{"compound": "tetragonal PbCdMnFe", "space_group": "P4mm, tetragonal", "system": "under 1.5 GPa", "method": "PBEsol", "net magnetic moment μ [μB/atom]": 1.48}
{"compound": "hexagonal Nb₂SSe₃", "space_group": "P-6m2, hexagonal", "system": "biaxial ε_∥ = +1.5%, (0001) plane", "method": "RPBE", "remark": "doubtful", "DOS within ~0.4 eV of E_F [states/eV per atom]": 0.715}
{"compound": "VN", "space_group": "P63/mmc", "system": "+1% biaxial strain in the (0001) plane", "method": "PBEsol", "(0001) out-of-plane strain [%]": -0.483}
{"compound": "orthorhombic WSb₂", "space_group": "Pnnm, orthorhombic", "method": "WC", "average volume per atom [Å³/atom]": 23.0}
{"compound": "NaLiB2O4", "space_group": "I-4", "system": "-3.6% uniaxial strain along [110], other dimensions held", "method": "SCAN", "computed E_g^dir [eV]": 7.779}
{"compound": "AlN", "space_group": "P-6m2", "observed": "AlN (wurtzite, P63mc): bulk modulus = 210 GPa (derived from measured elastic constants)", "method": "rVV10", "bulk modulus [GPa]": 92}
{"compound": "V2NbN3", "space_group": "P-6", "system": "+2.25% biaxial strain in the (0001) plane, other dimensions held", "method": "PET-OMAD-S (machine-learned potential)", "E(ε) − E(0) [meV atom⁻¹]": 20.16, "direction-averaged in-plane stress σ_ip (positive for tension) [GPa]": 14.05}
{"compound": "cubic Co₃O₄", "space_group": "Fd-3m, cubic", "method": "HSE06", "remark": "doubtful: the step to a band edge, which was taken from another method's bands, may not hold here", "computed band gap [eV]": 3.05}
{"compound": "orthorhombic Si₃CGe₂", "space_group": "Imm2, orthorhombic", "system": "biaxial ε_∥ = +1.5%, (001) plane", "method": "PBE+SOC", "DOS within ~0.2 eV of E_F [states/eV per atom]": 0.074}
{"compound": "columbite TiO₂", "observed": "TiO2 (Pbcn): band gap = 3.18 eV (powder, nanostructure, valence-loss EELS and UV-VIS diffuse reflectance)", "method": "r2SCANh", "computed band gap [eV]": 3.90}
{"compound": "orthorhombic InScLuN₃", "space_group": "Imm2, orthorhombic", "method": "PET-MAD-S 1.6+D3(BJ) (machine-learned potential)", "lowest optical phonon frequency at Γ (imaginary shown as negative) [cm^-1]": 120.5}
{"compound": "monoclinic PtNiPd₂Ge₄", "space_group": "Pm, monoclinic", "method": "PBEsol", "DOS within ~0.2 eV of E_F [states/eV per atom]": 0.284}
{"compound": "CdI2-type FeBr₂", "observed": "saturation moment per atom = 1.416 μB (in a saturating field, 4.2 K, magnetization above the metamagnetic transition at 3.15 T)", "method": "LDA", "net magnetic moment μ [μB/atom]": 1.33}
{"compound": "orthorhombic PtFeSr", "space_group": "Imma, orthorhombic", "system": "-2.4% strain applied along the [100] axis", "method": "PBE", "DOS within ~0.2 eV of E_F [states/eV per atom]": 0.680, "spin polarization near the Fermi level [%]": -51.29, "maximum local spin moment [μ_B]": 2.793}
{"compound": "cubic TaB", "space_group": "Fm-3m, cubic", "method": "RPBE", "DOS within ~0.2 eV of E_F [states/eV per atom]": 0.190, "mean carrier speed at the Fermi energy [10⁵ m/s]": 6.095}
{"compound": "Mg7Ti", "space_group": "P-6m2", "method": "PBE", "average volume per atom [Å³/atom]": 21.9}
{"compound": "CaZn2Ga2", "space_group": "P4/nmm", "method": "PET-OMAD-S (machine-learned potential)", "heat of formation [eV atom⁻¹]": -0.37}
{"compound": "TiSn3S4Se4", "space_group": "C2/m", "system": "+3% biaxial strain in the (010) plane", "method": "r²SCAN", "a-axis length [Å]": 13.11, "unit-cell parameter b [Å]": 7.363, "cell parameter along the c axis [Å]": 7.736, "calculated density [g/cc]": 4.579, "average distance from each atom to its closest neighbor [Å]": 2.575, "min. S–1NN distance [Å]": 2.477}
{"compound": "trigonal PrKH₂", "space_group": "P-3m1, trigonal", "method": "MACE-MPA-0 (machine-learned potential)", "lowest optical phonon frequency at Γ (imaginary shown as negative) [cm^-1]": -43.20}
{"compound": "monoclinic SnSi₃CGe₃", "space_group": "Cm, monoclinic", "system": "biaxial ε_∥ = +0.75%, (010) plane", "method": "PBEsol", "longest center-to-vertex distance in the Si coordination polyhedron [Å]": 2.607, "(010) out-of-plane strain [%]": -0.629}
{"compound": "VCuBr2F", "space_group": "P2/m", "method": "PBEsol", "heat of formation [eV atom⁻¹]": -0.93}
{"compound": "PbSnSSe", "space_group": "R3m", "method": "HSE06@PBE", "computed band gap [eV]": 0.16}
{"compound": "orthorhombic Ru₂LaNaO₆", "space_group": "Amm2, orthorhombic", "system": "biaxially strained by +3% in the (001) plane, cell otherwise fixed", "method": "PBE", "average distance from each atom to its closest neighbor [Å]": 2.123, "min. O–1NN distance [Å]": 1.902, "longest center-to-vertex distance in the O coordination polyhedron [Å]": 2.106}
{"compound": "GeSi2O6", "space_group": "C2", "system": "+2% uniaxial strain along [001]", "method": "PET-OMat-S (machine-learned potential)", "average volume per atom [Å³/atom]": 13.8}